[rVV10] GeBi₂Te₄ in No. 160: formation energy from the elements = -0.17 eV per atom; vs experiment: GeBi2Te4 (alloy, R-3m): formation enthalpy -114 kJ/mol, or -0.1688 eV/atom (quantitative DTA)
[PET-MAD-S 1.6 (machine-learned potential)] La2TeS in R3m: Voigt–Reuss–Hill shear modulus = 37.97 GPa, isotropic Young's modulus in the Voigt–Reuss–Hill (VRH) scheme = 95.52 GPa, stiffness matrix element C11 = 105.6 GPa, stiffness matrix element C12 = 32.23 GPa, stiffness matrix element C13 = 51.44 GPa, stiffness matrix element C33 = 115.0 GPa